When SeIBr (space group Cm) is calculated with r2SCAN+rVV10, the V/N is 32.2 Å^3/atom.
When GaFeK2Te4 (space group I-42m) is calculated with r2SCAN+rVV10, the V/N is 31.3 Å^3/atom.
When AuSbSe (space group Cm) is calculated with r2SCAN+D4, the V/N is 23.6 Å^3/atom.
When Ca7BaBr8F8 (space group P4mm) is calculated with vdW-DF3-opt2, the V/N is 20.3 Å^3/atom.
We ran r²SCAN on Rh2S3 (space group P2_1/m) and found that its V/N is 17.7 Å^3/atom. In experiments on Rh2S3 (Pbcn), the volume is 15.54 Å³/atom (diffraction).
When Ir5Lu6Li25 (space group P4/mmm) is calculated with r²SCAN, the V/N is 20.6 Å^3/atom.
When Al3NiLi2 (space group R-3m) is calculated with GGA-PBE, the V/N is 15.7 Å^3/atom.
When NaLiBeF4 (space group R-3) is calculated with r²SCAN, the V/N is 11.6 Å^3/atom.
When double perovskite Cs2AgInF6 (space group Fm-3m) is calculated with HSE, the V/N is 19.2 Å^3/atom.
When ZrH2 (space group R-3m) is calculated with r²SCAN, the V/N is 9.2 Å^3/atom. Experiment gives ZrH2 (I4/mmm) a volume of 9.13 Å³/atom (diffraction).
When ReRbO4 (space group P2_1/c) is calculated with r²SCAN, the V/N is 19.8 Å^3/atom.
We ran r²SCAN on GaTa3 (space group Pm-3n) and found that its V/N is 17.2 Å^3/atom.
When Nb2CuLiO6 (space group R3) is calculated with r2SCAN+rVV10, the V/N is 10.7 Å^3/atom.
When Li4WO5 (space group Cc) is calculated with r2SCAN+U, the V/N is 8.7 Å^3/atom.
When ZnTcZrSc (space group F-43m) is calculated with r²SCAN, the V/N is 17.8 Å^3/atom.
When Hg7As6O18 (space group R32) is calculated with r²SCAN, the V/N is 15.4 Å^3/atom.
We ran HSE06+D3 on SnBaS3 (space group Pnma) and found that its V/N is 23.4 Å^3/atom.
We ran r²SCAN on NbO2F (space group Cm) and found that its V/N is 16.4 Å^3/atom.
When SnPbSe2 (space group Pmn2_1) is calculated with r2SCAN+rVV10, the V/N is 28.0 Å^3/atom.
We ran r²SCAN on SrTl2F4 (space group P-3m1) and found that its V/N is 20.9 Å^3/atom.
We ran r2SCAN+rVV10 on BaPtBi (space group P63/mmc) and found that its V/N is 30.9 Å^3/atom.
When PtRb2H3At3 (space group P31m) is calculated with r2SCAN+rVV10, the V/N is 30.9 Å^3/atom.
We ran GGA-PBEsol on Mo3Mg2C (space group P4_132) and found that its V/N is 14.1 Å^3/atom.
When Ga6Ge2SiS3 (space group P3m1) is calculated with r²SCAN, the V/N is 22.3 Å^3/atom.
When CaTaN2 (space group P4/nmm) is calculated with r²SCAN, the V/N is 14.9 Å^3/atom.
When SiCH2Br2 (space group C222_1) is calculated with r2SCAN+rVV10, the V/N is 19.1 Å^3/atom.
We ran r²SCAN on In2HgLu (space group P4/mmm) and found that its V/N is 23.1 Å^3/atom.
We ran r2SCAN+rVV10 on AlZr2N MAX phase and found that its V/N is 16.3 Å^3/atom.
We ran r²SCAN on Au5RbP2 (space group R3m) and found that its V/N is 29.1 Å^3/atom.
When SnZrSe3 (space group P2_1/m) is calculated with rev-vdW-DF2, the V/N is 27.5 Å^3/atom.
When CuAg2AsS4 (space group Pc) is calculated with r²SCAN, the V/N is 21.0 Å^3/atom.
When NaPbBi (space group Cmmm) is calculated with r2SCAN+rVV10, the V/N is 28.8 Å^3/atom.